Simulation summary

Experimentally, Fe2Sr3O5Br2 (I4/mmm) has a volume of 16.56 Å³/atom (diffraction).
Q: What does r²SCAN+U+rVV10 give for Fe2Sr3O5Br2 in I4/mmm?
A: The mean atomic volume is 17 Å³ per atom.

Q: What does PBE give for ZrReSi in P-62m?
A: The mean atomic volume is 16 Å³ per atom.